First-principles data

Q: What does GGA-PBE give for orthorhombic V2DyB2 [Fddd]?
A: The volume is 14.5 Å³ per atom.

Task: estimate the MACE-MPA-0 (machine-learned potential) result for tetragonal CoMnLi2P2 [P-4m2].
Answer: lowest optical phonon at the zone centre (negative if imaginary) 176.8 cm⁻¹

Q: What does GGA-PBE give for rhombohedral TaLi2PO6 [R3]?
A: The density is 5.876 g/cm³, the mean distance to the nearest neighbour is 1.804 Å, the lattice constant a is 4.954 Å, the lattice constant c is 12.84 Å and the mean distance from the P site to its 6 nearest neighbours is 1.723 Å.

Q: What does r2SCAN meta-GGA give for orthorhombic TaNb2ZrSi8 [C222] (+3.6% biaxial strain in the (001) plane)?
A: The volume is 15.8 Å³ per atom.

Q: What does DFT-LDA give for hexagonal Ag2O [P-3m1] (remark: without LO-TO splitting)?
A: The highest zone-center phonon is 349 cm⁻¹.
As measured, Ag2O (Pn-3m) has a highest zone-centre phonon of 540 cm⁻¹ (powder, 300 K, far-infrared absorption).

Q: What does HSE06@PBE give for a sheet of HfSSe?
A: The calculated smallest direct gap is 1.634 eV.

Task: estimate the PET-OMat-S (machine-learned potential) result for trigonal SnSi5C3Ge3 [P3m1].
Answer: volume 16.7 Å³ per atom

Task: estimate the GGA-PBEsol result for a sheet of ReVS4.
Answer: calculated band gap 1.31 eV

Task: estimate the rVV10 result for a sheet of BaSb2Te4.
Answer: calculated smallest direct gap 1.086 eV

Q: What does GGA-PBEsol give for tetragonal strontium titanium trioxide (+1.5% biaxial strain in the (001) plane, other dimensions held) (remark: without LO-TO splitting)?
A: The highest zone-center phonon is 790 cm⁻¹.
Experimentally, unstrained SrTiO3 (cubic perovskite, Pm-3m) has a highest zone-centre phonon of 546.1 cm⁻¹ (single crystal, 300 K, FTIR reflectivity).

Task: estimate the DFT-LDA result for WS2 [P63/mmc] (-1% biaxial strain in the (0001) plane).
Answer: volume 16.9 Å³ per atom
Experiment gives unstrained WS2 (P63/mmc) a volume of 17.68 Å³/atom (diffraction).

Task: estimate the MACE-MPA-0 (machine-learned potential) result for LiNbO3-type FeTiO3 (remark: not the ground state).
Answer: volume 11.0 Å³ per atom
In the lab, FeTiO3 (R-3) shows a volume of 10.53 Å³/atom (diffraction).

Task: estimate the r2SCAN meta-GGA result for cubic Si3As4 [I-43d].
Answer: density of states within about 0.4 eV of the Fermi level 0.237 states/eV per atom

Task: estimate the SevenNet-0 (machine-learned potential) result for tetragonal AlTaO4 (aluminum orthotantalate) [P-421m].
Answer: formation energy -2.86 eV per atom

Q: What does HSE06 hybrid DFT give for cubic LaAlO3 [Pm-3m] (at 12 GPa)?
A: The calculated smallest direct gap is 5.120 eV.
Experiment gives LaAlO3 (perovskite, R-3c) at ambient pressure a band gap of 5.6 eV.

Q: What does DFT-LDA give for trigonal TiS2 (titanium disulphide) [P-3m1] (+1.2% biaxial strain in the (0001) plane)?
A: The volume is 17.6 Å³ per atom.
Experiment gives unstrained TiS2 (P-3m1) a volume of 18.96 Å³/atom (diffraction).

Q: What does GGA-PBEsol give for tetragonal HfZrGeTiO8 [I-4]?
A: The volume is 10.4 Å³ per atom.

Task: estimate the GGA-PBE result for cubic AgRbF3 [Pm-3m] (started as Cmmm).
Answer: bulk modulus 56 GPa

Q: What does GGA-PBEsol give for CuPt-ordered AlGaAs2 [R3m] (remark: without LO-TO splitting)?
A: The highest zone-center phonon is 358 cm⁻¹.

Q: What does GGA-PBEsol give for trigonal NbHf2O6 [P-3m1] (-1.2% uniaxial strain along [0001]) (remark: doubtful: the average over energy may be far from the value at the Fermi level itself, and can even change the other way)?
A: The density of states within about 0.2 eV of the Fermi level is 0.715 states/eV per atom.

Task: estimate the GGA-PBEsol result for L10 NiFe [P4/mmm] (remark: doubtful: it includes the strain energy of another functional's geometry).
Answer: energy relative to the C2/m structure -38.56 meV/atom

Q: What does DFT-LDA give for orthorhombic BiPb2ScO6 [Amm2] (remark: doubtful: it includes the strain energy of another functional's geometry)?
A: The formation energy is -1.87 eV per atom.

Q: What does PET-MAD-S 1.6 (machine-learned potential) give for NbW2Mo3 [C2/m]?
A: The volume is 16.2 Å³ per atom.

Task: estimate the PBEsol+U result for orthorhombic FeOF (iron(III) oxyfluoride) [Pmn21] (-1.2% biaxial strain in the (001) plane).
Answer: magnetic moment 0.00 μB per atom